{"compound": "CaIrO3F", "space_group": "P21/c", "method": "r²SCAN", "volume [Å³ per atom]": 12.7}
{"compound": "Si2CO2", "space_group": "R3m", "method": "r2SCAN+rVV10", "volume [Å³ per atom]": 9.7}
{"compound": "Na2Cd2OTe2", "space_group": "P6_3/mmc", "method": "r²SCAN", "volume [Å³ per atom]": 26.4}
{"compound": "Ag2W2O7", "space_group": "Fd-3m", "method": "HSE", "volume [Å³ per atom]": 12.5, "experiment": "Ag2W2O7 (P-1): volume 13.88 Å³/atom (diffraction)"}
{"compound": "Ba3Mn4Zn3As4Te4", "space_group": "I-4m2", "method": "r2SCAN+rVV10", "volume [Å³ per atom]": 26.2}
{"compound": "Cu2ZrGeO6", "space_group": "C2/m", "method": "r²SCAN", "volume [Å³ per atom]": 12.5}
{"compound": "Ba2SnO3", "space_group": "P63", "method": "r²SCAN", "volume [Å³ per atom]": 21.0}
{"compound": "Zr2SnS6", "space_group": "C2/m", "method": "r2SCAN+rVV10", "volume [Å³ per atom]": 24.3}
{"compound": "MnGeTeO6", "space_group": "P312", "method": "r2SCAN+U+rVV10", "volume [Å³ per atom]": 11.2}
{"compound": "BaGa2TiO6", "space_group": "C2/m", "method": "r²SCAN", "volume [Å³ per atom]": 11.8}
{"compound": "Fe2Ga2Ge3", "space_group": "P4/nmm", "method": "r²SCAN", "volume [Å³ per atom]": 16.2}
{"compound": "Ba5Sc2Ru2O13", "space_group": "Cmcm", "method": "r²SCAN", "volume [Å³ per atom]": 14.2}
{"compound": "Bi2CrSbS6", "space_group": "P2_1/m", "method": "r2SCAN+rVV10", "volume [Å³ per atom]": 23.4}
{"compound": "Ga2C4N4(N2)(CN2)2", "space_group": "Cmcm", "method": "r2SCAN+rVV10", "volume [Å³ per atom]": 12.1}
{"compound": "Cu5TeS4", "space_group": "P1", "method": "r²SCAN", "volume [Å³ per atom]": 18.3}
{"compound": "Sm2SiO5", "space_group": "C2/c", "method": "r²SCAN", "volume [Å³ per atom]": 14.1}
{"compound": "ScNbF7", "space_group": "P21", "method": "r2SCAN+rVV10", "volume [Å³ per atom]": 12.6}
{"compound": "rock-salt GeSe", "method": "GGA-PBEsol", "volume [Å³ per atom]": 21.5, "experiment": "GeSe (Pnma): volume 22.57 Å³/atom (diffraction)"}
{"compound": "MgGeO3", "space_group": "C2/m", "method": "r²SCAN", "volume [Å³ per atom]": 10.4, "experiment": "MgGeO3 (C2/c): volume 10.88 Å³/atom (293 K, diffraction)"}
{"compound": "Cr3SiTe4", "space_group": "Cmmm", "system": "no spin", "method": "r²SCAN", "volume [Å³ per atom]": 26.4}
{"compound": "CoBe4Ga", "space_group": "F-43m", "method": "r²SCAN", "volume [Å³ per atom]": 8.8}
{"compound": "Mo3PN4", "space_group": "P-42c", "method": "r2SCAN+rVV10", "volume [Å³ per atom]": 11.1}
{"compound": "Cu2Ni2O5", "space_group": "Pna2_1", "method": "r2SCAN+U", "volume [Å³ per atom]": 9.9}
{"compound": "LiYZrON2", "space_group": "P3m1", "method": "r2SCAN+rVV10", "volume [Å³ per atom]": 12.3}
{"compound": "Hf2CuSi3", "space_group": "Amm2", "method": "r²SCAN", "volume [Å³ per atom]": 15.7}
{"compound": "Ca3LaGaSb4", "space_group": "Immm", "method": "r²SCAN", "volume [Å³ per atom]": 31.5}
{"compound": "Sn2AsBr", "space_group": "R-3m", "system": "no spin", "method": "r2SCAN+rVV10", "volume [Å³ per atom]": 28.3}
{"compound": "Cs2Ag4CdFe6F26", "space_group": "C2/m", "method": "r²SCAN", "volume [Å³ per atom]": 15.3}
{"compound": "Bi2Cd2Mn3In4Te8", "space_group": "Pmm2", "method": "r2SCAN+rVV10", "volume [Å³ per atom]": 34.7}
{"compound": "SrAuSnF7", "space_group": "P-1", "method": "r²SCAN", "volume [Å³ per atom]": 19.0}
{"compound": "MnFeSc2O6", "space_group": "Cm", "method": "r2SCAN+U", "volume [Å³ per atom]": 11.1}
{"compound": "WFeSi2", "space_group": "P2_1", "method": "r²SCAN", "volume [Å³ per atom]": 12.5}